Computed values

TM gives Ti8PbGe3 (Imm2) (at 5 GPa) a calculated electronic band gap of 0.00 eV.
PET-OMat-S (machine-learned potential) gives Sn3GeO8 (C2/m) an average volume per atom of 11.9 Å3/atom.
DFT-r2SCAN predicts that Ga5P3Sb2 (R3m) (+3% biaxial strain in the (11-20) plane) has a strain along the (11-20) plane normal of -1.447 %.
r2SCAN+D3(BJ) predicts that ZrSe2Br2 (C2/m) (remark: without LO-TO splitting) has an ω_max(Γ) of 322 cm-1.
DFT-PBEsol predicts that In4Al2AsPSb4 (C2) (at 1 GPa) has a lowest zone-centre optic mode frequency (negative when imaginary) of 34.32 cm-1.
DFT-HSE06 gives CaF2-type cobalt disilicide (-1% uniaxial strain along [111]) a calculated electronic band gap of 0.00 eV.
HISS gives Rb2MgCl2Br2 (I4/mmm) a bulk modulus B0 of 20 GPa.
HSEsol predicts that PbGeSe2 (P4/nmm) (on the lattice of PbSnSe2) has a calculated electronic band gap of 0.72 eV.
r2SCAN+D3(BJ) gives Li2Ba2ZrS5 (C2/m) a lowest zone-centre optic mode frequency (negative when imaginary) of 48.63 cm-1, a mean electronic dielectric constant ε∞ of 5.452 and a direction-averaged n(0) of 2.335.
DFT-PBEsol predicts that La2PtCu (Amm2) has a density of states within about 0.2 eV of the Fermi energy of 0.965 states/eV per atom, an average Fermi velocity of 3.606 10⁵ m/s, a G_VRH of 16.17 GPa, a modulus of elasticity (Hill average) of 45.12 GPa, a νH of 0.396 and a longitudinal wave speed cL in a polycrystal of 3.191 km/s.
MACE-MPA-0 (machine-learned potential) gives BaIn2 (P63/mmc) a bulk modulus B0 of 30 GPa.
DFT-PBEsol gives AgCu3Pt2 (P3m1) a lowest zone-centre optic mode frequency (negative when imaginary) of 39.11 cm-1, a basal-plane ρe-ph at room temperature of 3.040 μΩ cm, a phonon-limited resistivity along the c axis at room temperature of 3.990 μΩ cm, an electron-phonon coupling strength λ of 0.145 and a mean free path of electrons at room temperature of 28.68 nm.
DFT-r2SCAN predicts that BePb3Sn2Te6 (C2/m) has a directional harmonic mean hole mass ⟨1/mh*⟩⁻¹ of 0.227 m_0.
DFT-PBEsol predicts that CsI2 (C2/m) (remark: without LO-TO splitting) has an ω_max(Γ) of 160 cm-1.
HSE06+D3(BJ) gives TiMo3S5Te3 (P3m1) a calculated electronic band gap of 0.00 eV.
DFT-HSE06 gives δ′-NbN (P63/mmc) (+1.6% uniaxial strain along [0001], other dimensions held) (remark: without LO-TO splitting) an ω_max(Γ) of 672 cm-1.
DFT-HSE06 predicts that Ta2MoIr (Fm-3m) (remark: without LO-TO splitting) has an ω_max(Γ) of 243 cm-1.
DFT-r2SCAN predicts that Ga4N3As (P3m1) (-1.5% uniaxial strain along [1-100]) has an average lateral strain of 0.421 %.
r2SCAN+rVV10 predicts that MgZnAl (F-43m) has an average volume per atom of 19.0 Å3/atom.
DFT-HSE06 gives InAlSb2 (R3m) (+0.75% biaxial strain in the (0001) plane) a calculated direct band gap of 1.019 eV.
PET-OMat-S (machine-learned potential) predicts that NbPt2Zn3 (P4/mmm) has a G_VRH of 53.83 GPa, a modulus of elasticity (Hill average) of 144.5 GPa, an elastic stiffness constant C11 of 242.3 GPa, an elastic stiffness constant C12 of 95.50 GPa, an elastic stiffness constant C13 of 136.2 GPa and an elastic stiffness constant C33 of 161.9 GPa.
PET-OMat-S (machine-learned potential) predicts that Ti3AuN (Pm-3m) (+3% biaxial strain in the (001) plane) has a lowest zone-centre optic mode frequency (negative when imaginary) of 110.8 cm-1.
DFT-r2SCAN gives NbWGe (P-62m) a density of states within about 0.2 eV of the Fermi energy of 0.347 states/eV per atom.
rMGGAC gives KRbMg2As2 (P4mm) a directional harmonic mean hole mass ⟨1/mh*⟩⁻¹ of 0.743 m_0.
PET-OMAD-S (machine-learned potential) gives Al6N2P2SbAs (P1) a formation enthalpy of -0.57 eV atom⁻¹.
DFT-PBEsol gives ScPO4 (Cmmm) an average volume per atom of 9.5 Å3/atom. Experiment gives ScPO4 (I41/amd) a volume of 10.43 Å³/atom (diffraction).
AM05 gives KSr2SbO (P4/mmm) an average volume per atom of 26.5 Å3/atom.
DFT-r2SCAN predicts that ZrAgGa (I4mm) has a bulk resistivity at room temperature of 16.9 μΩ cm.
DFT (LDA) predicts that NbSn2PtS8 (P2/m) has a density of states within about 0.4 eV of the Fermi energy of 0.326 states/eV per atom.
DFT (LDA) gives Cs4TlBr5 (I4) (remark: doubtful) a directional harmonic mean hole mass ⟨1/mh*⟩⁻¹ of 2.225 m_0.
PET-MAD-S 1.6 (machine-learned potential) predicts that Ba2AuCu (P4/mmm) has a formation enthalpy of -0.36 eV atom⁻¹.
DFT-HSE06 gives Sr3AsIBr2 (P4/mmm) a bulk modulus B0 of 29 GPa.